Compound & Symmetry & Method & Volume [Å³/atom] & measured \\
\hline
ZnAsS$_{3}$ & C2/m, #12 & vdW-DF3-opt2 & 20.7 & - \\
AgI & R3m, #160 & r²SCAN & 30.2 & AgI (P6mm): volume 34.45 Å³/atom (diffraction) \\
CdZn(SeCN)$_{4}$ & P2$_{1}$, #4 & r²SCAN & 24.8 & CdZn(SeCN)4 (I-4): volume 21.24 Å³/atom (291 K, diffraction) \\
BeICl & C2/c, #15 & r²SCAN+rVV10 & 29.1 & - \\
Sr$_{2}$CuSiH$_{2}$ & R3m, #160 & r²SCAN & 19.6 & - \\
Cs$_{2}$Te$_{4}$O$_{9}$ & P1, #1 & r²SCAN & 20.3 & - \\
YCuAs$_{2}$ & P4/nmm, #129 & r²SCAN+rVV10 & 18.5 & volume 18.67 Å³/atom (293 K, diffraction) \\
Hf$_{2}$Cu & I4/mcm, #140 & r²SCAN+rVV10 & 18.1 & Hf2Cu (I4/mmm): volume 18.64 Å³/atom (diffraction) \\
Pd$_{2}$AlSi & Fm$\bar{3}$m, #225 & PBEsol & 13.9 & - \\
Cu$_{2}$HgSiSe$_{4}$ & I$\bar{4}$2m, #121 & r²SCAN & 22.5 & - \\
Ge2Br & P-3m1 & vdW-DF-cx & 27.6 & - \\
NaLiNiH$_{4}$ & Pmmm, #47 & r²SCAN & 9.8 & - \\
KNaBe$_{2}$F$_{6}$ & Cm, #8 & r²SCAN+rVV10 & 13.1 & - \\
LiMgSn & P63/mmc & r²SCAN+rVV10 & 20.6 & - \\
Ca$_{2}$MgN$_{2}$ & I4/mmm, #139 & r²SCAN & 16.9 & - \\
MgZnGe2O6 & R3 & HSE06 & 9.8 & - \\
CsAuP & C2/m, #12 & r²SCAN+rVV10 & 29.2 & - \\
LiCaCl$_{3}$ & R3c, #161 & r²SCAN+rVV10 & 22.8 & - \\
Li$_{2}$ZnGeO$_{4}$ & I$\bar{4}$m2, #119 & r²SCAN & 8.9 & - \\
Ag$_{2}$Nb$_{4}$O$_{11}$ & Cc, #9 & r²SCAN & 12.2 & volume 12.12 Å³/atom (diffraction) \\
Zn2SnGeAs4 & I-4 & r²SCAN & 23.9 & - \\
K$_{2}$LuInSe$_{4}$ & R$\bar{3}$m, #166 & r²SCAN & 27.6 & - \\
ScBeSi & P6$_{3}$/mmc, #194 & r²SCAN & 15.1 & - \\
KSnF3 & P-1 & r²SCAN & 18.6 & volume 19.00 Å³/atom (293 K, diffraction) \\